Experiment gives SiO2 (P3221) a volume of 12.56 Å³/atom (diffraction). Vashishta (force field) predicts that alpha-quartz SiO2 (P3221) has a mean atomic volume of 12.6 A^3/atom.
revTPSS predicts that Cs2KInBr2Cl2 (P2/m, #10) (remark: doubtful: it includes the strain energy of another functional's geometry) has a formation energy per atom of -1.61 eV/atom.